| formula | space group | case | functional | remark | result | observed |
|---|---|---|---|---|---|---|
| orthorhombic Zn3Rb2GeAs4 | C222 | +2% (001) biaxial strain | GGA-PBEsol | - | E_strained − E_unstrained 2.200 meV/atom; mean in-plane stress σ_∥ (positive = tensile) 0.793 GPa | - |
| orthorhombic zirconium germanate | Pmn2_1 | - | MACE-MPA-0+D3(BJ) (machine-learned potential) | - | bulk modulus B_0 201 GPa | ZrGeO4 (I41/a): bulk modulus 238 GPa (high-pressure angle-dispersive powder X-ray diffraction) |
| open-framework silicon (Si24) | - | -3.6% [010] uniaxial strain | HSE06@PBE | - | calculated bandgap energy 0.81 eV | unstrained Si (Cmcm): band gap 1.29 eV (powder, optical absorption edge) |
| Heusler TiRu2Al | Fm-3m | - | r²SCAN | - | cell volume per atom 13.9 Å^3/atom | - |
| trigonal SnTiS3Se | P3m1 | - | GGA-PBE | doubtful: it includes the strain energy of another functional's geometry | heat of formation -0.76 eV atom⁻¹ | - |
| monoclinic rhodium silicide | P2_1/c | (100) plane strained biaxially by -1.5%, remaining dimensions unchanged | GGA-PBE | - | calculated bandgap energy 0.00 eV | - |
| rhombohedral SnMgCSe | R3m | -0.8% [11-20] uniaxial strain | GGA-PBEsol | - | cell volume per atom 21.5 Å^3/atom | - |
| trigonal AlNbTiC | P-3m1 | +1.5% (0001) biaxial strain | GGA-PBE | - | cell volume per atom 14.7 Å^3/atom | - |
| PbTiO3 | R3m | on the lattice of BaTiO3 | GW (G0W0 from PBE) | - | calculated minimum direct band gap 4.336 eV | - |
| tetragonal Cu6ZrHfB | P4mm | - | SevenNet-0 (machine-learned potential) | - | bulk modulus B_0 137 GPa | - |
| fcc ruthenium metal | - | - | GGA-PBE | - | elastic modulus C44 241.5 GPa; VRH Poisson's ratio 0.252; longitudinal wave velocity of the polycrystalline aggregate 6.735 km/s; v_t (polycrystal) 3.880 km/s; Debye temperature from elastic constants 534.6 K | Ru (P63/mmc): longitudinal speed of sound 6530 m/s; Ru (hcp, P63/mmc): Poisson's ratio 0.25, transverse speed of sound 3740 m/s; Ru (hexagonal, P63/mmc): Debye temperature 600 K |
| hexagonal CuIr | P-6m2 | - | SCAN | - | electronic DOS in a window of about ±0.2 eV centered on the Fermi energy 1.029 states/eV per atom; Fermi-surface average of v_F 3.316 10⁵ m/s | - |
| Cu6CTe | P-6m2 | - | DFT-LDA | - | heat of formation 0.76 eV atom⁻¹ | - |
| orthorhombic GaB2As3 | Imm2 | - | revPBE | - | calculated bandgap energy 0.79 eV | - |
| trigonal Cd2SSe | P3m1 | +0.8% (10-10) biaxial strain | GGA-PBE | - | m_e* 0.08 m₀ | - |
| Mo2SeS3 | - | sheet, +1.6% uniaxial strain along a shortest lattice vector | GGA-PBE | - | calculated minimum direct band gap 1.690 eV | - |
| AuSe | P63/mmc | - | PBE+D4 | - | cell volume per atom 20.8 Å^3/atom | volume 19.81 Å³/atom (diffraction) |
| rhombohedral Ga3In4P7 | R3m | - | PBE+D3(BJ) | doubtful: it includes the strain energy of another functional's geometry | heat of formation -0.29 eV atom⁻¹ | - |
| tetragonal GaCuWCr | P4mm | pressure: 12 GPa | GGA-PBE | - | electronic DOS in a window of about ±0.4 eV centered on the Fermi energy 0.640 states/eV per atom; largest local magnetic moment (spin contribution) 1.792 Bohr magnetons | - |
| W3Ge2Si4 | Cm | +2.25% biaxial strain in the (100) plane | r²SCAN | - | E_strained − E_unstrained 22.38 meV/atom; mean in-plane stress σ_∥ (positive = tensile) 11.02 GPa | - |
| Li3Co2NiO6 | C2/m | -0.8% biaxial strain in the (001) plane | PET-OMat-S (machine-learned potential) | - | E_strained − E_unstrained 0.790 meV/atom; mean in-plane stress σ_∥ (positive = tensile) -1.897 GPa | - |
| hexagonal InBP2 | P-6m2 | - | r²SCAN | doubtful | electronic DOS in a window of about ±0.2 eV centered on the Fermi energy 0.171 states/eV per atom | - |
| δ′-Ti2N | I41/amd | - | PET-MAD-S 1.6 (machine-learned potential) | - | cell volume per atom 12.6 Å^3/atom | volume 12.58 Å³/atom (diffraction) |
| monoclinic Cd4SeTe3 | Cm | - | mBJ | - | m_e* 0.16 m₀ | - |
| MgZnSe2 | R-3m | - | WC | doubtful: the gap is so narrow that the bands may be inverted | m_e* 0.21 m₀ | - |
| tetragonal PdRuGe | P4/nmm | +1.5% (001) biaxial strain | AM05 | - | electronic DOS in a window of about ±0.2 eV centered on the Fermi energy 1.310 states/eV per atom; largest local magnetic moment (spin contribution) 0.032 Bohr magnetons | - |
| trigonal InBN2 | P3m1 | - | r²SCAN | - | heat of formation 0.09 eV atom⁻¹ | - |
| trigonal TaSi5C6 | P3m1 | - | DFT-LDA | - | electronic DOS in a window of about ±0.4 eV centered on the Fermi energy 0.158 states/eV per atom | - |
| Ge3Si | R3m | -3% biaxial strain in the (10-10) plane, other dimensions held | GGA-PBE | - | lowest ω_opt(Γ) (< 0 if imaginary) 58.44 cm-1 | - |
| trigonal AlInN2 | P3m1 | - | DFT-LDA | - | cell volume per atom 12.6 Å^3/atom | - |
| tetragonal SnPbSSe | P4/mmm | - | GGA-PBE | - | lowest ω_opt(Γ) (< 0 if imaginary) -104.3 cm-1 | - |
| tetragonal RuAlLa2Se6 | P4/mmm | - | DFT-LDA | doubtful | largest local magnetic moment (spin contribution) 0.869 Bohr magnetons | - |